Computed values

crystal & symmetry & case & theory & remark & result & experimental value \\
\hline
LiCuSn & P6_3/mmc, #194 & - & MS2 & doubtful: it includes the strain energy of another functional's geometry & heat of formation -0.3 eV/atom & - \\
SbVTe4 & Pmn2_1, #31 & -1% biaxial strain in the (001) plane & PBE+D3(BJ) & - & distance from Te to its farthest first-shell neighbor 3.301 Å & - \\
MnFe2Pd4Co5 & Pmm2 & - & DFT (PBEsol) & - & net spin moment 1.5 μB per atom & - \\
ZrSn3S8 & R-3m, #166 & +1.5% biaxial strain in the (0001) plane, other dimensions held & PET-OMat-S+D3(BJ) (machine-learned potential) & without LO-TO splitting & top zone-centre optical mode 315 1/cm & - \\
fcc Re & - & - & LAK & - & volume 15 Å3/atom & Re (P63/mmc): volume 14.71 Å³/atom (diffraction) \\
tetragonal rutile SnO2 & - & - & DFT-LDA & - & hole eff. mass (directional harmonic avg.) 1.378 m0 & - \\
CoCuAl3 & P3m1 & - & DFT (PBE) & - & volume 14 Å3/atom & - \\
InAlNSb & P3m1, #156 & - & DFT (PBEsol) & - & volume 21 Å3/atom & - \\
MgMn6Sn6 & P6/mmm, #191 & - & DFT (PBE) & - & net spin moment 1.1 μB per atom & - \\
Ca2NH & P-3m1 & -1% uniaxial strain along [0001] & DFT (PBEsol) & - & frequency of the lowest Γ-point optical mode (negative values denote imaginary frequencies) 183.6 1/cm; ε∞ (isotropic average) 5.654 & - \\
ordered ZnSe0.5Te0.5 & P3m1, #156 & +2% biaxial strain in the (10-10) plane, other dimensions held & DFT-LDA & doubtful: the gap is so narrow that the bands may be crossed or inverted & theoretical min. direct gap 0.091 eV & unstrained ZnSe0.5Te0.5 (alloy, F-43m): band gap 2.3 eV \\
ZrVN2 & P-6m2, #187 & - & MACE-MPA-0 (machine-learned potential) & - & frequency of the lowest Γ-point optical mode (negative values denote imaginary frequencies) 148.2 1/cm & - \\
PrZn5 & P6/mmm, #191 & - & r2SCAN meta-GGA & doubtful & D(E) averaged from about 0.2 eV below to about 0.2 eV above EF 0.697 states/eV per atom & - \\
In2Ga5AlN8 & P3m1 & +1.6% biaxial strain in the (0001) plane & HSE06@PBE & - & theoretical min. direct gap 1.590 eV & - \\
Al2AsP & R3m & - & DFT (PBEsol) & - & heat of formation -0.5 eV/atom & - \\
ordered SnS1.5Se0.5 & Cm, #8 & at 1.5 GPa & r2SCAN+rVV10 & - & hole eff. mass (directional harmonic avg.) 0.886 m0 & - \\